Calculated properties

Q: What does HISS give for the (001) surface of CaCO3 (space group P-1) (6.2 Å film)?
A: The calculated smallest direct gap is 7.070 eV.

Q: What does HSE06 give for the (10-10) surface of InGa3Al2N6 (space group P31m) (4.8 Å film)?
A: The calculated smallest direct gap is 2.542 eV.

Task: estimate the HSE06+D3(BJ) result for a sheet of Sn4SSe7 (space group Cm) (1 layer).
Answer: calculated smallest direct gap 1.608 eV and hole mass (harmonic mean over directions) 0.344 m_e

Q: What does HSE06 give for the (100) surface of AgAlS2 (space group Pna21) (6.6 Å film)?
A: The calculated smallest direct gap is 3.193 eV.
Measurements on bulk AgAlS2 (I-42d) find a band gap of 3.13 eV (single crystal, room-temperature gap).

Task: estimate the HSE06 result for a (11-20)-oriented CsLiSnCl₆ surface (space group P312) (13.0-Å-thick slab).
Answer: calculated smallest direct gap 2.996 eV

Q: What does HSE06 give for a (11-20)-oriented RbMgRhCl₆ surface (space group P312) (12.5-Å-thick slab)?
A: The calculated smallest direct gap is 2.615 eV.

Q: What does HSE06 give for LuBiO₄ (space group P2/c) (remark: doubtful)?
A: The calculated smallest direct gap is 2.368 eV.

Q: What does PBEsol give for CdTe (space group P4₂/mnm)?
A: The calculated smallest direct gap is 0.789 eV.
When CdTe (F-43m) is measured, the band gap is 1.45 eV (bulk).

Q: What does r2SCAN+rVV10 give for a (110)-oriented Sc₂Zr₂O₇ surface (space group C2/m) (15.8-Å-thick slab) (remark: doubtful: the cells may differ in a second way, such as a distortion that only some of them made, so their differences needn't come from the stated change)?
A: The calculated smallest direct gap is 4.400 eV.

Task: estimate the HISS result for FrNa₂AsS₄ (space group I-42m).
Answer: calculated smallest direct gap 3.871 eV

Q: What does HISS give for a (11-20)-oriented RhAl₃S₆ surface (space group R-3) (9.0-Å-thick slab)?
A: The calculated smallest direct gap is 1.987 eV.

Task: estimate the HISS result for ScCuOS (space group P4/nmm).
Answer: calculated smallest direct gap 3.234 eV

Task: estimate the HSE12 result for Cs₂PtF₄Cl₂ (space group I4/mmm).
Answer: calculated smallest direct gap 4.267 eV

Q: What does PBEsol+D3(BJ) give for a (11-20)-oriented CsPbBiCl₆ surface (space group P312) (14.6-Å-thick slab)?
A: The calculated smallest direct gap is 3.523 eV.

Q: What does r2SCAN give for tetragonal CsAgCl₂?
A: The calculated smallest direct gap is 3.104 eV.

Q: What does LDA give for a (100)-oriented KHSe₃ surface (space group P-1) (6.3-Å-thick slab)?
A: The calculated smallest direct gap is 0.992 eV.